Simulation summary

Calculations on CdAs2O6 (cadmium metaarsenate) (P-31m) with DFT-PBE yield a density of 5.673 g/cm³, a mean distance to the nearest neighbour of 1.921 Å, a lattice constant a of 4.928 Å, a lattice constant c of 4.985 Å and a mean distance from the Cd site to its 6 nearest neighbours of 2.353 Å. Experimentally, it has a = 4.827, c = 4.866 Å (293 K, diffraction).

With vdW-DF-cx, we obtain for Cl6TiV (P-31m) (uniaxially strained by -1.6% along [0001]) a net magnetic moment of 0.23 μB per atom.

With rev-vdW-DF2, we obtain for PbCl2 (P-3m1) a volume of 30.8 Å³ per atom. Measurements on PbCl2 (Pnma) find a volume of 25.91 Å³/atom (diffraction).

With DFT (LDA), we obtain for CrPtTe4 (P2/m) a density of states within about 0.2 eV of the Fermi level of 0.402 states/eV per atom, a spin polarisation near the Fermi level of 19.71 % and a largest spin moment on one atom of 2.745 μB.

Calculations on InO3Sc (C2/m) with SevenNet-0 (machine-learned potential) yield a bulk modulus of 133 GPa.

With EAM (force field), we obtain for hexagonal close-packed palladium (remark: without LO-TO splitting) a highest zone-center phonon frequency of 205 cm⁻¹.

Calculations on Al6CuRu2 (C2/m) (under 10 GPa pressure) with DFT-PBE yield a longest distance from Ru to its first shell of neighbours of 3.161 Å and a change in volume of -6.038 %.

With vdW-DF-cx, we obtain for TaNbC2 (P-6) (-1.2% biaxial strain in the (0001) plane) a density of states within about 0.4 eV of the Fermi level of 0.475 states/eV per atom.

Calculations on Sn2GeSiO8 (P2/m) (+1.5% biaxial strain in the (001) plane) with revPBE+D3(BJ) yield a mean electron effective mass of 0.19 electron masses.

Calculations on AlKO6Zr2 (P4/mmm) with MACE-MPA-0 (machine-learned potential) yield a formation energy of -2.43 eV per atom.

Calculations on AsPTa2 (Imm2) (uniaxially strained by +1% along [010]) with DFT-PBE yield a lattice constant a of 3.369 Å, a lattice constant b of 3.455 Å, a lattice constant c of 11.56 Å, a density of 11.55 g/cm³, a mean distance to the nearest neighbour of 2.563 Å and a shortest distance from Ta to its first shell of neighbours of 2.530 Å.

With PET-OMAD-S (machine-learned potential), we obtain for Mg2ZnPb2 (P2/c) (remark: doubtful: it relaxed to a cell whose proportions differ from the given one's by over 8%) a lowest optical phonon at the zone centre (negative if imaginary) of 15.13 cm⁻¹.

Calculations on Cu3InO2 (Pmma) with DFT (r2SCAN) yield a longest distance from In to its first shell of neighbours of 2.402 Å.

Calculations on K5NaSe3 (P-62m) with DFT-PBE yield a hole mass (harmonic mean over directions) of 1.716 m_e.

Calculations on WO3 (tungstic oxide) (Pbca) (uniaxially strained by +2% along [001]) with DFT-PBE (remark: doubtful) yield a mean electron effective mass of 0.37 electron masses. When unstrained WO3 (P21/c) is measured, the electron mass is 0.9 m_e (298 K, approximate value).

With DFT-PBEsol, we obtain for a sheet of VSe2 (+3% uniaxial strain along a shortest lattice vector) a net magnetic moment of 0.24 μB per atom.

With PET-MAD-S 1.6 (machine-learned potential), we obtain for C3HfMoTa (P-3m1) (uniaxially strained by -1.5% along [11-20]) a volume of 11.2 Å³ per atom.

Calculations on Co2CuNi2 (R3m) ((0001) in-plane biaxial strain of -0.75%) with DFT (LDA) yield a lattice constant a of 2.406 Å, a lattice constant c of 30.12 Å, a density of 9.855 g/cm³, a mean distance to the nearest neighbour of 2.406 Å, a shortest distance from Cu to its first shell of neighbours of 2.406 Å and a longest distance from Cu to its first shell of neighbours of 2.485 Å.

Calculations on Bi2KLiO6 (R3) with DFT-PBEsol yield a mean electron effective mass of 0.98 electron masses.

With DFT-PBE, we obtain for HgPbSeTe (R3m) a lowest optical phonon at the zone centre (negative if imaginary) of 16.85 cm⁻¹.

With r2SCAN+D4, we obtain for Au4In6Rb (P-6m2) (remark: doubtful: it includes the strain energy of another functional's geometry) a formation energy of -0.31 eV per atom.

Calculations on C2HfSi (R3m) with DFT-PBEsol (remark: doubtful) yield a mean electron effective mass of 0.43 electron masses.

With vdW-DF-cx, we obtain for TaSbO5 (Cmcm) (remark: doubtful) a hole mass (harmonic mean over directions) of 1.598 m_e.

With revPBE+D3, we obtain for AlCu2InO4 (P-31m) a hole mass (harmonic mean over directions) of 3.436 m_e.

Calculations on As2GaIn (P3m1) with DFT-PBE yield a formation energy of -0.25 eV per atom.

With DFT (r2SCAN), we obtain for Al5Mo3 (P4/mmm) (shear strain of +4.5% between the [110] and [001] directions) a mean distance to the nearest neighbour of 2.686 Å, a shortest distance from Al to its first shell of neighbours of 2.682 Å and a longest distance from Al to its first shell of neighbours of 2.875 Å.

Calculations on Hf2N5Ti3 (R-3m) ((0001) in-plane biaxial strain of +2%) with PW91 yield a density of states within about 0.2 eV of the Fermi level of 0.403 states/eV per atom.

Calculations on B1 rubidium chloride (under 6 GPa pressure) with DFT (LDA) yield a volume of 27.2 Å³ per atom. In the lab, RbCl (Fm-3m) at ambient pressure shows a volume of 35.63 Å³/atom (diffraction).

Calculations on CoLi2Mn3O8 (R3m) with DFT-PBEsol yield a net magnetic moment of 0.43 μB per atom.

With PET-OMAD-S (machine-learned potential), we obtain for cubic strontium titanium oxide (Pm-3m) (under 20 GPa pressure) a volume of 10.7 Å³ per atom. Experiment gives SrTiO3 (Pm-3m) at ambient pressure a volume of 11.85 Å³/atom (diffraction).

Calculations on AgPd5Sn2 (Amm2) (under 5 GPa pressure) with SevenNet-0 (machine-learned potential) yield a volume of 16.3 Å³ per atom.

With DFT-PBE, we obtain for LaMoO6RbSr (F-43m) a calculated smallest direct gap of 1.957 eV.